According to GFN1-xTB (tight binding), ordered Ge0.25Si0.75 (space group P-4m2) ((100)-plane biaxial strain: +3.6%, cell clamped out of plane) has a calculated smallest direct gap of 0.422 eV.
According to PW91, MoCrO6 (space group P4mm) (remark: doubtful: it relaxed to a cell whose proportions differ from the given one's by over 8%) has a lowest optical phonon at the zone centre (negative if imaginary) of -1160 cm⁻¹.
According to PBEsol, Cr3Li2TeO8 (space group R-3m) ((10-10) in-plane biaxial strain of +1.5%) has a volume of 11.0 Å³/atom.
According to MACE-MPA-0 (machine-learned potential), ZnCuMgO3 (space group P3m1) has a shear modulus (Hill average) of 31.29 GPa, a Young's modulus (Hill average) of 86.14 GPa, an elastic constant C11 of 182.9 GPa, an elastic constant C12 of 100.5 GPa, an elastic constant C13 of 76.94 GPa and an elastic constant C33 of 173.7 GPa.
At the RPBE level, 4H-Ge (space group P63/mmc) (+2.4% biaxial strain in the (0001) plane) (remark: doubtful) shows an energy relative to the unstrained cell of 10.75 meV/atom.
At the r2SCAN level, sodium thallide (space group Fd-3m) ((110) in-plane biaxial strain of +3%) shows a density of states within about 0.2 eV of the Fermi level of 0.366 states/eV per atom and a mean Fermi velocity of 6.347 10⁵ m/s.
At the PBE+U level, Cs2LiCr3F12 (space group R-3m) shows a calculated gap between filled and empty bands at the mesh's k-points, which can be wider than the band gap (0 if under 0.1 eV) of 3.10 eV.
According to r2SCAN, GaAuMg (space group P-62m) ((11-20) in-plane biaxial strain of +1%) has a density of states within about 0.2 eV of the Fermi level of 0.283 states/eV per atom, an energy relative to the unstrained cell of 1.537 meV/atom and a mean in-plane stress, positive in tension of 1.452 GPa.
Experimentally, unstrained MnO (Fm-3m) has a volume of 10.99 Å³/atom (diffraction). At the PBE level, manganese(II) oxide (space group R-3m) ((0001) in-plane biaxial strain of -3%) shows a volume of 10.6 Å³/atom.
At the LDA level, SnTiW2S8 (space group P-6m2) shows a calculated band gap of 0.00 eV.
According to LDA (VWN), AlBaSiH (space group P3m1) ((0001) in-plane biaxial strain of +0.5%) (remark: doubtful) has a hole mass (harmonic mean over directions) of 0.709 m_e.
At the PET-OMAD-S (machine-learned potential) level, cubic NbSrO3 (uniaxially strained by +2.4% along [111], zero transverse strain) shows an energy relative to the unstrained cell of 5.627 meV/atom and a uniaxial stress, positive in tension of 5.718 GPa.
At the PBEsol level, Zr2SnBaO6 (space group Pmm2) shows a calculated smallest direct gap of 2.927 eV.
According to r2SCAN, Ti2PbSrO6 (space group P4/mmm) has a volume of 12.1 Å³/atom.
At the PET-OMAD-S (machine-learned potential) level, Ca6As2Cl3Br3 (space group P-4m2) (remark: without LO-TO splitting) shows a highest zone-center phonon frequency of 236 cm-1.
At the r2SCAN level, Pb2Cs2ClBr5 (space group Fmm2) shows a mean electron effective mass of 0.25 m_e.
According to PBEsol, B2 W0.5Mo0.5 (space group Pm-3m) has a density of states within about 0.2 eV of the Fermi level of 0.525 states/eV per atom and a mean Fermi velocity of 6.267 10⁵ m/s.
According to PBEsol, Co6TiGe3Si3 (space group P-6m2) has a volume of 11.9 Å³/atom.
According to PET-MAD-S 1.6 (machine-learned potential), cupric oxide (space group P42/mmc) ((001) in-plane biaxial strain of +0.8%) has an energy relative to the unstrained cell of 0.776 meV/atom and a mean in-plane stress, positive in tension of 1.474 GPa.
At the r2SCAN level, nickel monoaluminide (space group C2/m) ((010) in-plane biaxial strain of +2%) shows an energy relative to the unstrained cell of 8.193 meV/atom and a mean in-plane stress, positive in tension of 5.370 GPa.
At the MEAM (force field) level, Al3Ni2Co2 (space group R-3m) shows an elastic constant C44 of 76.04 GPa, a Poisson's ratio (Hill average) of 0.320, a longitudinal speed of sound in a polycrystal of 6.262 km/s, a transverse speed of sound in a polycrystal of 3.223 km/s and an elastic Debye temperature of 458.6 K.
At the r2SCAN level, NbWCN (space group Pmm2) shows a density of states within about 0.2 eV of the Fermi level of 0.103 states/eV per atom.
At the PBEsol level, potassium hexachlorohafnate (space group Fm-3m) shows a shear modulus (Hill average) of 8.63 GPa, a Young's modulus (Hill average) of 22.17 GPa, an elastic constant C11 of 24.83 GPa, an elastic constant C12 of 13.29 GPa and an elastic constant C44 of 11.31 GPa.
Measurements on BaSrTi2O6 (alloy, Pm-3m) find a smallest direct gap of 3.96 eV (film, optical transmittance). At the PBEsol level, BST50 (space group Amm2) shows a calculated smallest direct gap of 2.273 eV.